Crystal & Space group & System & Theory & Result & experimental value \\
\hline
tetragonal ZrO$_{2}$ & - & +2% biaxial strain parallel to (001) & GGA-PBEsol & lattice constant a 3.659 Å; lattice constant c 5.137 Å; density 5.952 g/cm³; mean distance to the nearest neighbour 2.095 Å; shortest distance from O to its first shell of neighbours 2.095 Å; longest distance from O to its first shell of neighbours 2.095 Å & unstrained ZrO2 (P42/nmc): a = 3.599, c = 5.159 Å (powder X-ray diffraction); unstrained ZrO2 (tetragonal, P42/nmc): density 6.1 g/cm³ (theoretical density) \\
HgZnS$_{2}$ & R3m & - & GGA-PBEsol & lattice constant a 3.956 Å; lattice constant c 19.66 Å; density 6.170 g/cm³; mean distance to the nearest neighbour 2.376 Å & - \\